Compound, Symmetry, System, measured, Method, Remark, Result
cubic perovskite BaZrO3, -, -, "smallest direct gap = 4.86 eV (cubic perovskite, UV-visible transmittance), band gap = 4.97 eV (powder, 295 K, diffuse reflectance), density = 6.26 g/cm³ (cubic, theoretical density)", HSEsol, -, calculated Eg (direct) 4.94 eV; calculated band gap in the presence of spin-orbit coupling 4.66 eV; crystallographic density Dx 6.37 g/cm³; signed distance to the hull of all other phases (positive above) -49 meV/atom
GaS, R-3m, -, "GaS (3-layer polytype, R-3m): band gap = 2.55 eV (film, room-temperature photoluminescence)", DFT-r2SCAN, -, calculated Eg (direct) 2.19 eV
NaFeS2, C2/c, -, -, DFT-HSE06, -, calculated Eg (direct) 2.77 eV
SrGe4O9, P321, -, -, DFT-HSE06, -, calculated Eg (direct) 5.22 eV; crystallographic density Dx 4.84 g/cm³; signed distance to the hull of all other phases (positive above) -18 meV/atom
AlSb3O6, P21, -, -, DFT-HSE06, -, calculated Eg (direct) 3.60 eV
α-GaO(OH), Pnma, -, "density = 5.2 g/cm³ (orthorhombic); GaO(OH) (α, orthorhombic, Pnma): optical gap = 5.27 eV (direct allowed, sol-gel film on quartz annealed at 300 C, UV-VIS absorption)", PBE0, -, calculated Eg (direct) 6.21 eV; crystallographic density Dx 5.19 g/cm³
Ce2O2Te, I4/mmm, -, "optical gap = 2.1 eV (roughly, at an unstated temperature, from a diffuse-reflectance Tauc plot, on a powder)", DFT-HSE06, -, calculated Eg (direct) 2.70 eV
(P2Cl2)(AsCl3)4, P-1, -, -, DFT-HSE06, -, calculated Eg (direct) 3.10 eV
CrF2, P21/c, -, density = 3.79 g/cm³ (monoclinic), DFT-HSE06, -, calculated Eg (direct) 4.02 eV; crystallographic density Dx 3.72 g/cm³; signed distance to the hull of all other phases (positive above) -48 meV/atom
LiGaWMo2O8, Cmc21, -, -, DFT-HSE06, -, calculated Eg (direct) 2.62 eV; calculated band gap in the presence of spin-orbit coupling 2.60 eV; crystallographic density Dx 7.09 g/cm³; signed distance to the hull of all other phases (positive above) -4 meV/atom
LaBi3Sn3Se3S9, R3c, -, -, DFT-HSE06, -, calculated Eg (direct) 2.28 eV
CuWTe2Cl, P3m1, -, -, HSE06+D3, -, calculated Eg (direct) 1.43 eV; crystallographic density Dx 8.37 g/cm³; signed distance to the hull of all other phases (positive above) 28 meV/atom
Nb6V3O11, C2, -, -, r2SCAN+U, -, calculated Eg (direct) 0.60 eV
SmHfZr4GeNbO16, P2, -, -, DFT-r2SCAN, 4f levels left out, calculated Eg (direct) 3.49 eV
PbCu2Ge2O7, Cmcm, -, -, r2SCAN+U, -, calculated Eg (direct) 2.26 eV
Ga3AsP3H3, P63mc, no spin, -, HSEsol, -, calculated Eg (direct) 2.09 eV; crystallographic density Dx 3.67 g/cm³
Lu2HfS5, C2/m, -, -, DFT-HSE06, -, calculated Eg (direct) 2.63 eV
Ba3AlN3, P21/c, -, -, DFT-HSE06, -, calculated Eg (direct) 2.23 eV
Bi6UO12, R-3, -, -, DFT-HSE06, -, calculated Eg (direct) 3.33 eV; calculated band gap in the presence of spin-orbit coupling 3.02 eV
GaB4N5, P3, -, -, DFT-r2SCAN, -, calculated Eg (direct) 2.33 eV
SrB2O4, R-3c, -, -, DFT-HSE06, -, calculated Eg (direct) 6.96 eV
MoSCl, F-43m, -, -, DFT-HSE06, -, calculated Eg (direct) 1.86 eV
ZrSnTe3, C2/m, -, -, DFT-HSE06, -, calculated Eg (direct) 1.03 eV; crystallographic density Dx 5.77 g/cm³
La3Cu3Bi4, I-43d, -, -, DFT-HSE06, -, calculated Eg (direct) 0.60 eV; crystallographic density Dx 9.38 g/cm³; signed distance to the hull of all other phases (positive above) -32 meV/atom
NbSb3O7, P-1, -, -, r2SCANh, -, calculated Eg (direct) 3.27 eV; calculated band gap in the presence of spin-orbit coupling 3.24 eV; crystallographic density Dx 5.75 g/cm³; signed distance to the hull of all other phases (positive above) 58 meV/atom
KMgH3, Cmcm, -, -, DFT-HSE06, -, calculated Eg (direct) 4.19 eV
CaC2, I4/mmm, -, -, DFT-HSE06, -, calculated Eg (direct) 3.76 eV
LiBeAl3(NO2)F13, R3m, -, -, DFT-HSE06, -, calculated Eg (direct) 5.21 eV
Lu3MgAs3Te, I-43m, -, -, DFT-HSE06, -, calculated Eg (direct) 0.13 eV
Cd2In6Sn2AsP9, P2, -, -, DFT-HSE06, -, calculated Eg (direct) 1.08 eV
LaZn3As3, Pnma, -, -, HSEsol, -, calculated Eg (direct) 0.55 eV; calculated band gap in the presence of spin-orbit coupling 0.34 eV; crystallographic density Dx 6.38 g/cm³; signed distance to the hull of all other phases (positive above) -42 meV/atom
YMgAgPo3, R3m, -, -, DFT-HSE06, -, calculated Eg (direct) 1.46 eV